Calculated properties

When Ta$_{2}$VCN$_{2}$ in Ama2 is calculated with GGA-PBEsol (remark: without LO-TO splitting), the highest-frequency Γ mode without LO–TO splitting is 804 1/cm.
We ran evGW@r2SCAN on Zn$_{4}$STe$_{3}$ in Pmm2 and found that its calculated band gap is 2.3 eV.
When zinc-blende cadmium(II) sulfide ((110) in-plane biaxial strain of -1%) is calculated with r²SCAN (remark: without LO-TO splitting), the highest-frequency Γ mode without LO–TO splitting is 235 1/cm. Experiment gives CdS (F-43m) a highest zone-centre phonon of 246 cm⁻¹ (film, 4.1 nm, 100 K, in situ resonant Raman).
We ran HSE on Ni$_{2}$Al in Cmc2$_{1}$ and found that its volume is 12 Å3/atom.
We ran GGA-PBEsol on BeO (beryllium monoxide) in P6$_{3}$/m and found that its calculated direct gap E$_{g}$,dir is 6.430 eV. As measured, BeO (wurtzite, P63mc) has a band gap of 10.5 eV (approximate value).
We ran r²SCAN on γ-TiCu in P4/nmm ((100) in-plane biaxial strain of -2.4%) and found that its lowest optical phonon frequency at Γ (imaginary shown as negative) is 178.1 1/cm.
We ran r²SCAN on LiRhF$_{6}$ in R$\bar{3}$ (remark: doubtful: two programs disagree under PBEsol) and found that its cell parameter a is 4.947 Å. When it is measured, a = 5.02, c = 13.559 Å (299 K, synchrotron powder XRD).
We ran GGA-PBEsol on TaRuFeZn in F$\bar{4}$3m and found that its density of states within about 0.2 eV of the Fermi energy is 0.962 states/eV per atom, its average electron speed at the Fermi level is 2.528 10⁵ m/s, its spin polarization P close to the Fermi level is -60.20 %, its isotropic shear modulus μ (Hill approximation) is 92.95 GPa, its Hill-averaged Young's modulus is 246.3 GPa and its C$_{11}$ is 317.1 GPa.
We ran r²SCAN on Li$_{2}$SnN$_{2}$ in P$\bar{3}$m1 and found that its volume is 10 Å3/atom.
We ran PET-MAD-S 1.6+D3(BJ) (machine-learned potential) on ScAl$_{2}$N$_{3}$ in P3m1 and found that its volume is 12 Å3/atom.
When VNi$_{6}$In in P4/mmm is calculated with GGA-PBEsol, the density of states within about 0.2 eV of the Fermi energy is 0.331 states/eV per atom, the isotropic shear modulus μ (Hill approximation) is 99.73 GPa, the Hill-averaged Young's modulus is 257.7 GPa, the C$_{11}$ is 301.7 GPa, the C$_{12}$ is 161.1 GPa and the C$_{13}$ is 160.2 GPa.
We ran OFR2 on HfWAu$_{8}$ in Cmmm and found that its volume is 17 Å3/atom.